monoclinic Cu4BeZnGe2Se6Te2 in #6, biaxial ε∥ = +0.8%, (001) plane | BEEF-vdW | atomic volume: 23.9 A^3/atom
monoclinic NbWMo in #12, P = 16 GPa | MACE-MPA-0 (machine-learned potential) | atomic volume: 15.8 A^3/atom
tetragonal In3Ga2P4As in #119, P = 1.5 GPa | PBEsol | atomic volume: 23.2 A^3/atom
tetragonal Ti2TaNbNi2Al10 in #139 | HISS (remark: doubtful) | atomic volume: 15.2 A^3/atom
cubic perovskite BaBiO3, P = 4 GPa | LAK | atomic volume: 16.6 A^3/atom; vs experiment: BaBiO3 (C2/m) at ambient pressure: volume = 16.51 Å³/atom (diffraction)
orthorhombic ZnTe in #62, P = 0.5 GPa | PBEsol | atomic volume: 27.9 A^3/atom; vs experiment: ZnTe (F-43m) at ambient pressure: volume = 28.22 Å³/atom (diffraction)
monoclinic C2As2F12N2Te4 in #14, P = 3 GPa | r2SCAN+D4 | atomic volume: 16.3 A^3/atom
Co4Pt5 in I4/mmm | r²SCAN | atomic volume: 13.6 A^3/atom
MgHF in Pmn21 | r²SCAN | atomic volume: 10.4 A^3/atom
monoclinic CH3BCl5NSi in #11 | r2SCAN+rVV10 | atomic volume: 17.6 A^3/atom; vs experiment: volume = 18.13 Å³/atom (100 K, diffraction)
orthorhombic Ir3Ni5 in #65 | PBEsol | atomic volume: 11.8 A^3/atom
monoclinic HgMg4SeTe4 in #8, P = 4.5 GPa | r²SCAN | atomic volume: 29.5 A^3/atom
hcp Co in #194 | TM | atomic volume: 10.4 A^3/atom; vs experiment: volume = 11.08 Å³/atom (diffraction)
monoclinic Al4SiO8 in #12, biaxial ε∥ = -2.4%, (001) plane | r²SCAN | atomic volume: 9.2 A^3/atom
thortveitite (Sc2Si2O7), P = 7.5 GPa | HSE06 | atomic volume: 11.1 A^3/atom; vs experiment: Sc2Si2O7 (C2/m) at ambient pressure: volume = 11.47 Å³/atom (diffraction)
titanite-type CaGe2O5 in #15, P = 8 GPa | rigid-ion Morse (force field) | atomic volume: 11.2 A^3/atom; vs experiment: CaGe2O5 (P1) at ambient pressure: volume = 11.28 Å³/atom (diffraction)
KAgMnCl6 in P312 | HSE06 | atomic volume: 29.1 A^3/atom
hexagonal La2YScO6 in #187, uniaxial strain ε = -1% along [0001] | PET-OMat-S (machine-learned potential) | atomic volume: 19.8 A^3/atom
tetragonal Ag5Cu3 in #123 | EAM (force field) | atomic volume: 15.4 A^3/atom
rhombohedral La4Tl3 in #148 | PET-MAD-S 1.6 (machine-learned potential) | atomic volume: 31.4 A^3/atom
Sr4O2TeSe in Amm2 | MACE-MPA-0 (machine-learned potential) | atomic volume: 27.5 A^3/atom
orthorhombic Fe3GaN in #63 | HSE06 (remark: doubtful) | atomic volume: 12.3 A^3/atom
tetragonal NiAuCuIn in #93 | r²SCAN | atomic volume: 14.8 A^3/atom
Pb4Sn3S6Se in Cm, at 4 GPa | N12 | atomic volume: 24.0 A^3/atom
rhombohedral CsNa2As in #166 | r²SCAN | atomic volume: 34.5 A^3/atom
tetragonal Mn5Ga2Sn in #119 | PBEsol (remark: not the ground state) | atomic volume: 13.2 A^3/atom
monoclinic C6H5N3OTe in #4, P = 6 GPa | rVV10 | atomic volume: 9.2 A^3/atom
C6H13ClN2 in Cmc21, at 3 GPa | rev-vdW-DF2 | atomic volume: 7.0 A^3/atom; vs experiment: C6H13ClN2 (Cmc21) at ambient pressure: volume = 8.37 Å³/atom (120 K, diffraction)
orthorhombic Cu2GeS3 in #44 | r²SCAN | atomic volume: 18.3 A^3/atom
orthorhombic In2Ga2BAs5 in #44, Imm2 ordering, 20% unlike pairs | PBEsol (remark: doubtful: it relaxed to a cell whose proportions differ from the given one's by over 8%) | atomic volume: 22.8 A^3/atom
tetragonal Ti2Co4GaAl in #123, P4/mmm ordering, 33% unlike pairs | r²SCAN | atomic volume: 12.1 A^3/atom
cubic LaAu3O4 in #223 | SevenNet-0 (machine-learned potential) | atomic volume: 14.9 A^3/atom